Pd$_7$InSb$_2$As$_2$ (space group C2/m) by r2SCAN+D3(BJ)-ATM → volume per atom 19.1 Å³ per atom
SrAs$_2$O$_6$ (space group P6$_3$/mcm) by MACE-MPA-0 (machine-learned potential) → volume per atom 13.0 Å³ per atom
Mg2Co4AsP3 (space group Amm2) by DFT (r2SCAN) → volume per atom 13.1 Å³ per atom
PtAg2Hg2Cu3 (space group Pmmm) by SevenNet-0 (machine-learned potential) → volume per atom 16.5 Å³ per atom
calcium palladium antimonide Ca$_2$Pd$_3$Sb (space group P6$_3$/mmc) by DFT-PBEsol → volume per atom 19.5 Å³ per atom
intermetallic Ba$_2$Zn (space group I4/mmm) by DFT (r2SCAN) → volume per atom 43.8 Å³ per atom
LaHfSbO$_6$ (space group P312) by SevenNet-l3i5 (machine-learned potential) → volume per atom 14.7 Å³ per atom
MgPdAu6 (space group Fmmm) by EAM (force field) → volume per atom 17.0 Å³ per atom
Zr$_2$SbO$_2$ (space group Fmmm) by DFT (r2SCAN) → volume per atom 15.8 Å³ per atom
barium strontium nickel fluoride BaSrNiF$_6$ (space group P3m1) by LDA+U → volume per atom 12.7 Å³ per atom
HgCN$_2$ (space group C2/m) by DFT-PBEsol → volume per atom 13.9 Å³ per atom; vs experimental value: HgCN2 (P21/c): volume 15.25 Å³/atom (diffraction)
Ba$_8$As$_4$SeS (space group F-43m) by DFT (r2SCAN) → volume per atom 45.1 Å³ per atom
BaSr2Cu (space group R-3m) by DFT-PBEsol → volume per atom 43.6 Å³ per atom
niobium tungsten boride NbWB (space group Cmcm) by SevenNet-l3i5 (machine-learned potential) → volume per atom 13.0 Å³ per atom
hafnium zirconium tin germanide HfZr$_5$Sn$_2$Ge (space group Amm2) by TM (remark: doubtful: the cell isn't fully relaxed) → volume per atom 21.5 Å³ per atom
Zr3TiSe8 (space group R-3m) by r2SCAN+D3(BJ) → volume per atom 25.3 Å³ per atom